DFT results

Crystal	Symmetry	Case	experiment	Functional	Remark	Atomic volume [A^3/atom]
FeIrPt6	I4/mmm	(001) biaxial strain, ε = +2%	-	PET-OMat-S (machine-learned potential)	-	15.4
potassium lead tribromide	Pnma, #62	-	-	SCAN	-	33.0
Ba2PbTeO6	C2/m	-	-	PBEsol	-	16.1
Cd$_{6}$Hg$_{2}$Se$_{5}$Te$_{3}$	P3m1, #156	-	-	PET-OMAD-S (machine-learned potential)	-	30.5
Mg$_{3}$Y$_{3}$PtCu$_{2}$	P$\bar{6}$2m, #189	-	-	OFR2	-	20.9
C$_{16}$H$_{30}$Si$_{2}$	P$\bar{1}$, #2	-	volume 9.78 Å³/atom (178 K, diffraction)	HSE06+D3(BJ)	-	9.2
MnFe8Pt3	P2/m	-	-	PBEsol	not the ground state	12.5
CuAgSn$_{6}$	R$\bar{3}$, #148	-	-	r2SCAN	-	24.6
HfAg4Zn	F-43m	-	-	SOGGA	-	17.4
Ni$_{4}$AuSn$_{5}$	P4/mmm, #123	-	-	PBEsol	-	16.8
CoFe$_{7}$	Fm$\bar{3}$m, #225	-	-	r2SCAN	-	11.9
barium disilicide	P6/mmm, #191	-	volume 26.87 Å³/atom (diffraction)	rVV10+SOC	-	25.9
KCNS	Pbcm, #57	uniaxially strained by +2% along [100]	unstrained KCNS (Pbcm): volume 20.93 Å³/atom (diffraction)	LDA	-	18.7
WSSe	P$\bar{3}$m1, #164	-	-	rev-vdW-DF2	-	19.3
Nb2Mo3N5	P-6m2	-	-	PBEsol	-	10.2
scandium oxychloride	Pmmn, #59	-	-	rev-vdW-DF2	-	18.6
B5AlP5As	P3m1	-	-	r2SCAN	-	13.3
Nb$_{2}$SnReSe$_{8}$	Cm, #8	-	-	rev-vdW-DF2	-	22.6
Na$_{2}$SiMoN$_{4}$	I$\bar{4}$, #82	-	-	PBEsol	-	13.5
C$_{14}$H$_{8}$Se$_{2}$	Pbca, #61	4 GPa	C14H8Se2 (Pbca) at ambient pressure: volume 11.95 Å³/atom (293 K, diffraction)	PET-OMat-S+D3(BJ) (machine-learned potential)	doubtful: it relaxed to a cell whose proportions differ from the given one's by over 8%	9.4
Ta5Mn4Ir	P4/mmm	-	-	PBEsol	-	14.3
La$_{2}$CoN$_{3}$	Immm, #71	-	-	r2SCAN	-	14.8
Co2NiCuAl4	Pmm2	-	-	HISS	-	11.6
Chevrel-phase Mo$_{3}$S$_{4}$	-	uniaxially strained by -2.25% along [1$\bar{1}$00]	unstrained Mo3S4 (R-3): volume 18.99 Å³/atom (diffraction)	CHGNet 0.3.0 (machine-learned potential)	-	19.8
Y2SnTe4	Cm	at 1 GPa	-	HSE06	-	34.0
Pt$_{4}$Cd$_{3}$Al	I4/mmm, #139	-	-	r2SCAN	-	16.4
Nb$_{6}$FePd	Pm$\bar{3}$, #200	-	-	r²SCAN+rVV10	-	16.6
Cd$_{2}$SeTe	P3m1, #156	-	-	r2SCAN	-	32.0
LuVO$_{3}$ perovskite	-	5 GPa	-	PBEsol	-	10.4
Ga$_{2}$STe$_{2}$	Imm2, #44	-	-	PET-OMat-S (machine-learned potential)	-	30.2
Lu$_{3}$O$_{4}$At	P4/mmm, #123	-	-	PET-MAD-S 1.6 (machine-learned potential)	-	17.3
TaO2	P-3m1	-	TaO2 (I41/a): volume 11.31 Å³/atom (diffraction)	r²SCAN+rVV10	-	12.3